Computed values

AuCa<sub>4</sub>Cu (I422) (-1% biaxial strain in the (001) plane) was studied in r²SCAN (remark: without LO-TO splitting), where its highest zone-center phonon equals 201 cm⁻¹.
In the lab, CuO (monoclinic tenorite, C2/c) shows a highest zone-centre phonon of 633.5 cm⁻¹ (powder, in situ Raman). Within PBEsol, CuO (P4<sub>2</sub>/mmc) (remark: without LO-TO splitting) is found to have a highest zone-center phonon of 540 cm⁻¹.
Within PBEsol, HfPdSi (Pnma) (remark: without LO-TO splitting) is found to have a highest zone-center phonon of 369 cm⁻¹.
Hf<sub>2</sub>S<sub>2</sub>Se<sub>4</sub>Zr (C2/m) (-2% biaxial strain in the (001) plane) was studied in PET-OMat-S+D3(BJ) (machine-learned potential) (remark: without LO-TO splitting), where its highest zone-center phonon equals 314 cm⁻¹.
IrPt<sub>2</sub>V<sub>3</sub> (C2/m) was studied in HSE06 (remark: without LO-TO splitting), where its highest zone-center phonon equals 266 cm⁻¹.
HNPb<sub>2</sub> (P-3m1) was studied in vdW-DF2 (remark: without LO-TO splitting), where its highest zone-center phonon equals 474 cm⁻¹.
CuW<sub>3</sub> (Pm-3n) was studied in PET-OMAD-S (machine-learned potential) (remark: without LO-TO splitting), where its highest zone-center phonon equals 242 cm⁻¹.
Within PBEsol, CoNiAl5 (Cm) (remark: without LO-TO splitting) is found to have a highest zone-center phonon of 419 cm⁻¹.
Within PBEsol, Mg4Cu4As3P (I4mm) (remark: without LO-TO splitting) is found to have a highest zone-center phonon of 293 cm⁻¹.
Within rVV10, F<sub>6</sub>NO<sub>2</sub>Ru (Cmmm) (remark: without LO-TO splitting) is found to have a highest zone-center phonon of 2316 cm⁻¹.
IrSe<sub>4</sub>Sn (C2/m) (-0.8% biaxial strain in the (100) plane) was studied in rVV10 (remark: without LO-TO splitting), where its highest zone-center phonon equals 201 cm⁻¹.
Within PET-OMAD-S (machine-learned potential), CdO<sub>6</sub>Ta<sub>2</sub> (C2/m) (remark: without LO-TO splitting) is found to have a highest zone-center phonon of 834 cm⁻¹.